Calculated properties

At the HSE06@PBE level, trigonal CdSSeZn (No. 156) shows a computed smallest direct gap of 1.552 eV. Experiment gives Cd0.5Zn0.5S0.5Se0.5 (wurtzite, P63mc) a band gap of 2.45 eV (film, 300 K, optical transmission).

At the DFT (PBE) level, rhombohedral Cl3CsGe (+1.5% biaxial strain in the (0001) plane, other dimensions held) shows a computed band gap of 2.25 eV.

According to GLLB-SC, monoclinic O3Y2 (No. 11) (+1.5% biaxial strain in the (010) plane) has a mean electron mass of 0.97 electron masses.

At the DFT (PBEsol) level, rhombohedral Na3S3SbSe (No. 160) (-2.25% biaxial strain in the (0001) plane) shows a computed smallest direct gap of 1.683 eV.

At the PBE+D3(BJ) level, orthorhombic CdO6Sn5 (No. 25) (-1.5% biaxial strain in the (001) plane) shows a lattice constant a of 3.790 Å, a lattice constant b of 11.26 Å, a lattice constant c of 4.702 Å, a density of 6.636 g/cm³, a mean distance to the nearest neighbour of 2.178 Å and a shortest distance from O to its first shell of neighbours of 2.142 Å.

According to MACE-MPA-0+D3(BJ) (machine-learned potential), Sn2SSe3 (P-3m1) (-1% uniaxial strain along [1-100]) has an energy relative to the unstrained cell of 0.660 meV/atom and a uniaxial stress, positive in tension of -0.852 GPa.

At the WC level, cubic C (No. 227) shows a volume of 5.6 Å³ per atom. Experimentally, C (Fd-3m) has a volume of 5.67 Å³/atom (diffraction).

At the r2SCAN+D3(BJ) level, W3MoS2Te6 (Pm) (-3.6% uniaxial strain along [100]) shows a lattice constant a of 6.031 Å, a lattice constant b of 3.432 Å, a lattice constant c of 13.93 Å, a density of 8.510 g/cm³, a mean distance to the nearest neighbour of 2.577 Å and a shortest distance from W to its first shell of neighbours of 2.400 Å.